a PuOBr(100) slab in P4/nmm, No. 129 (8.1 Å slab) was studied in PBEsol+U, where its IP equals 5.04 eV.

Within PBEsol+DMFT, a Ga atom occupying a Co lattice site in Heusler FeCo2Ge in Fm-3m, No. 225 (on 1 of 16 sublattice sites) is found to have a largest long-lived d-shell local moment in the paramagnetic state of 2.559 μ_B and a max. d-shell μ_inst of 2.748 μ_B.

Within r2SCAN+rVV10, Pb3Sn2Se4Te in R3m, No. 160 is found to have a CBM effective mass of 0.17 m_0.

Within HSE12s, a SrCu2As2(100) slab in P4/nmm, No. 129 (6.4 Å slab) (remark: doubtful: it includes the strain energy of another functional's geometry) is found to have a surface energy γ of 0.77 J/m2.

A neutral Sb antisite on the Ga site (site 1 of 3) in ordered In0.25Ga0.75Sb in Pm, No. 6 (supercell size: 32 atoms) was studied in r²SCAN, where its computed electronic gap between occupied and empty levels equals 0.046 eV.

a V8Cr(100) slab in I4/mmm, No. 139 (17.7 Å slab) was studied in DFT-LDA (remark: doubtful: it includes the strain energy of another functional's geometry), where its surface energy γ equals 2.87 J/m2.

The neutral P vacancy (next to 3 Al and 1 Ga) in GaAl2N2P in P1, No. 1 (24-site supercell, all Δμ = 0 relative to the elemental phases) was studied in DFT-LDA (remark: doubtful: it includes the strain energy of another functional's geometry), where its formation energy equals 2.12 eV.

Within GAM, AgAu5Zn3Ga6 in P-62m, No. 189 (pair in the close arrangement) is found to have a density of electronic states g(E) within roughly 0.4 eV on either side of the Fermi level of 0.367 states/eV per atom.

Sb substituting for Te in Sr2TeI2 in P-3m1 (1 in 7) was studied in PET-OMat-S+D3(BJ) (machine-learned potential), where its energy of substitution equals 2.13 eV.

Within r²SCAN, the neutral O vacancy (next to 2 Co and 1 Ni) in Co3Ni2O8 in C2/m, No. 12 (supercell size: 26 atoms) is found to have a net μ_spin per cell of 8.025 μ_B and a largest atomic spin magnetic moment of 1.613 μ_B.

Within GGA-PBEsol, a neutral Mo antisite on the Na site in Na2MoF6 in P-31m, No. 162 (27-site supercell, all Δμ = 0 relative to the elemental phases) is found to have a formation energy of 4.82 eV.

a Fr4RbBr5(100) slab in Immm, No. 71 (5.1 Å slab) was studied in HSEsol (remark: doubtful: it includes the strain energy of another functional's geometry), where its surface energy γ equals 0.15 J/m2.

Rh substituting for In in orthorhombic InS in Pnnm (12.5% Rh) was studied in PBEsol+DMFT, where its largest long-lived d-shell local moment in the paramagnetic state equals 0.188 μ_B and its max. d-shell μ_inst equals 1.224 μ_B.

Within HSE, neutral interstitial Pd in CaLaPd5As2 in P4/mmm, No. 123 (36-site supercell, all Δμ = 0 relative to the elemental phases) (remark: doubtful: it includes the strain energy of another functional's geometry) is found to have a formation energy of 1.56 eV.

Within HSE, Al4HfZr2C6 in R-3m, No. 166 (remark: doubtful) is found to have a density of electronic states g(E) within roughly 0.4 eV on either side of the Fermi level of 0.097 states/eV per atom.

MgV2O4 in P3m1, No. 156 was studied in r2SCAN+SOC, where its density of electronic states g(E) within roughly 0.4 eV on either side of the Fermi level equals 0.387 states/eV per atom, its largest atomic spin magnetic moment equals 1.930 μ_B and its maximum on-site orbital magnetic moment (absolute value) equals 0.038 μ_B. In the lab, MgV2O4 (tetragonally distorted spinel, I-4m2) shows an ordered moment of 0.47 μB (for V, neutron diffraction).

The (101) surface of ZrAuGe2 in P4/nmm (14.4 Å film) was studied in GGA-PBEsol (remark: doubtful), where its density of electronic states g(E) within roughly 0.2 eV on either side of the Fermi level equals 0.468 states/eV per atom.

Within r²SCAN, a Hf4CuZn(101) slab in P4/mcc, No. 124 (5.9 Å slab) is found to have a computed band gap of 0.00 eV.

AuZn2Ga in P4/mmm, No. 123 was studied in r2SCAN+SOC, where its cell volume per atom equals 15.9 Å^3/atom.

Hf3Ir3GaGe2 in P-62m, No. 189 was studied in GGA-PBEsol, where its density of electronic states g(E) within roughly 0.2 eV on either side of the Fermi level equals 0.386 states/eV per atom, its VRH shear modulus G equals 100.3 GPa, its VRH-averaged elastic modulus E equals 260.3 GPa, its c11 equals 370.6 GPa, its c12 equals 150.9 GPa and its c13 equals 145.5 GPa.

Within r²SCAN, the neutral Mg vacancy in MgZn2S2Se in Cm, No. 8 (supercell size: 36 atoms) (remark: doubtful: the moment doesn't fit the electron count, so bands are partly filled on this k-mesh) is found to have a net μ_spin per cell of 1.888 μ_B and a largest atomic spin magnetic moment of 0.328 μ_B.

Within BLYP, Ir4Bi3SbSe4 in R3, No. 146 (remark: doubtful: it includes the strain energy of another functional's geometry) is found to have a ΔE_f of -0.07 eV/atom.

a Hf2TiCrC4(010) slab in C2/m, No. 12 (4.7 Å slab) was studied in GGA-PBEsol, where its WF equals 3.85 eV.

ordered LaSe1.75S0.25 in P1, No. 1 was studied in GGA-PBEsol, where its ΔE_f equals -1.81 eV/atom.